Q: What does GGA-PBE give for Mo4S7Se in Cm, monoclinic?
A: The hole mass (harmonic mean over directions) is 0.740 m_e.

Q: What does revPBE+D3(BJ) give for Ag3Li in I4/mmm, tetragonal (+1% (001) biaxial strain)?
A: The calculated band gap is 0.00 eV.

Task: estimate the GGA-PBEsol result for NaIO2Br2 in Cmcm, orthorhombic.
Answer: calculated smallest direct gap 2.063 eV

Q: What does PBE+D3(BJ) give for InS in P63/mmc, hexagonal (starting from the wurtzite structure)?
A: The formation energy is -0.40 eV/atom.
Measurements on InS (Pnnm) find a formation enthalpy of -33 kcal/mol (298 K).

Q: What does GGA-PBE give for PdCuIr4 in P4/mmm (remark: doubtful)?
A: The density of states within about 0.2 eV of the Fermi level is 1.414 states/eV per atom.

Q: What does PBE+D3(BJ) give for YLiPCl in R3m, rhombohedral (+1.5% (0001) biaxial strain)?
A: The strain normal to the (0001) plane is -0.986 %.

Q: What does r2SCAN+D3(BJ)-ATM give for Zn2SeS in P3m1, trigonal?
A: The volume is 20.9 Å³/atom.

Q: What does PET-MAD-S 1.6 (machine-learned potential) give for Y2CdP2Br2 in R3m (+1.5% biaxial strain in the (0001) plane)?
A: The volume is 29.9 Å³/atom.

Task: estimate the HSE result for Ag3LiCl4 in P-43m, cubic (-3% (001) biaxial strain).
Answer: calculated smallest direct gap 3.405 eV

Task: estimate the LDA result for NiPtGeSi in P21, monoclinic.
Answer: density of states within about 0.2 eV of the Fermi level 0.384 states/eV per atom

Task: estimate the HSE result for Ge3Si in R3m, rhombohedral ((10-10) plane strained biaxially by -3%, remaining dimensions unchanged).
Answer: calculated band gap 0.86 eV

Task: estimate the GGA-PBE result for a two-dimensional (2D) nanosheet of Ga4Se3Te3 (at the lattice parameters of Sb4Se3Te3) (remark: doubtful: the gap is so narrow that the bands may be crossed or inverted).
Answer: calculated band gap 0.02 eV

Q: What does PET-MAD-S 1.6 (machine-learned potential) give for HgCsBr3 in Pm-3m, cubic (-1% uniaxial deformation along [111])?
A: The volume is 34.9 Å³/atom.
When unstrained HgCsBr3 (Pm-3m) is measured, the volume is 38.42 Å³/atom (diffraction).

Task: estimate the r²SCAN result for Ti2SrBaO6 in Pmm2, orthorhombic (+1.6% uniaxial deformation along [001]).
Answer: lattice constant a 3.923 Å, lattice constant b 5.621 Å, lattice constant c 5.716 Å, density 5.489 g/cm³, mean distance to the nearest neighbour 2.068 Å and shortest distance from O to its first shell of neighbours 1.873 Å

Q: What does GFN1-xTB (tight binding) give for SiC in P3m1 (+2% uniaxial strain along [0001])?
A: The hole mass (harmonic mean over directions) is 0.909 m_e, the energy relative to the unstrained cell is 5.866 meV/atom and the uniaxial stress, positive in tension is 8.240 GPa.
In experiments on unstrained SiC (phase not stated), the hole mass is 1 m_e (mean value).

Q: What does GW (G₀W₀@PBE) give for PbBr2 in Cmce, orthorhombic (+1% (001) biaxial strain)?
A: The calculated smallest direct gap is 3.768 eV.
As measured, unstrained PbBr2 (Pnma) has an optical gap of 3.97 eV (8 K, polarized reflectance).

Q: What does GGA-PBE give for NbWAl in P-6m2 (remark: without LO-TO splitting)?
A: The highest zone-center phonon is 265 cm-1.

Q: What does GGA-PBEsol give for BaCaZr2O6 in Imm2 (+1.5% shear strain between [001] and [010])?
A: The mean distance to the nearest neighbour is 2.168 Å, the shortest distance from Zr to its first shell of neighbours is 2.068 Å and the longest distance from Zr to its first shell of neighbours is 2.130 Å.

Q: What does GGA-PBEsol give for GeSn5 in I-4m2, tetragonal (at 1 GPa) (remark: doubtful)?
A: The density of states within about 0.2 eV of the Fermi level is 0.084 states/eV per atom.

Q: What does PW91 give for GaBP2 in P3m1, trigonal (+2% (0001) biaxial strain)?
A: The lowest optical phonon at the zone centre (negative if imaginary) is 118.1 cm⁻¹.

Task: estimate the GGA-PBEsol result for SnSiO4 in P-3m1 (remark: doubtful).
Answer: hole mass (harmonic mean over directions) 2.381 m_e

Task: estimate the GGA-PBE result for VGaC2 in R3m, rhombohedral (at the lattice parameters of AlVC2).
Answer: mean distance to the nearest neighbour 1.904 Å and mean distance from the Ga site to its 4 nearest neighbours 2.024 Å

Q: What does PET-OMat-S (machine-learned potential) give for GeSiO4 in P21, monoclinic (+3% uniaxial deformation along [100])?
A: The volume is 15.9 Å³/atom.

Task: estimate the RPBE result for SnGeO4 in Pmn21, orthorhombic (remark: doubtful: it includes the strain energy of another functional's geometry).
Answer: formation energy -1.39 eV/atom

Q: What does LDA give for rock salt ZnS (remark: doubtful)?
A: The density of states within about 0.2 eV of the Fermi level is 0.158 states/eV per atom.

Q: What does GGA-PBE give for CdIn4As4Te in R3m?
A: The volume is 30.8 Å³/atom.

Task: estimate the GGA-PBE result for In3GaPSb3 in Pmm2 (+3.6% uniaxial strain along [001]).
Answer: longest distance from In to its first shell of neighbours 2.852 Å and mean transverse strain -1.145 %

Task: estimate the HSE06@PBE result for LiF (+0.5% uniaxial deformation along [001]).
Answer: calculated band gap 11.01 eV
In experiments on unstrained LiF (Fm-3m), the band gap is 14.2 eV (single crystal, direct).

Task: estimate the GFN1-xTB (tight binding) result for Al4As3Sb in R3m, rhombohedral (-1% (0001) biaxial strain) (remark: without LO-TO splitting).
Answer: highest zone-center phonon 411 cm-1

Task: estimate the rev-vdW-DF2 result for ZrPdSe4 in P2/m (+1.2% uniaxial strain along [001]).
Answer: lattice constant a 5.845 Å, lattice constant b 3.766 Å, lattice constant c 6.190 Å, density 6.261 g/cm³, mean distance to the nearest neighbour 2.600 Å and shortest distance from Se to its first shell of neighbours 2.556 Å

Q: What does GGA-PBEsol give for Hg2SSe in P-4m2, tetragonal?
A: The elastic constant C44 is 20.77 GPa, the Poisson's ratio (Hill average) is 0.380, the longitudinal speed of sound in a polycrystal is 3.093 km/s, the transverse speed of sound in a polycrystal is 1.359 km/s and the elastic Debye temperature is 151.8 K.

Task: estimate the PET-OMat-S+D3(BJ) (machine-learned potential) result for Na3SbS3 in R3c, rhombohedral.
Answer: shear modulus (Hill average) 17.64 GPa, Young's modulus (Hill average) 43.93 GPa, elastic constant C11 61.39 GPa, elastic constant C12 21.88 GPa, elastic constant C13 19.05 GPa and elastic constant C33 31.46 GPa